ThV2O6(SeO3) (Pbcm): theory against experiment

Volume: calculated: DFT-r2SCAN 13.73 Å³/atom | expt.: 13.62 Å³/atom (100 K, diffraction)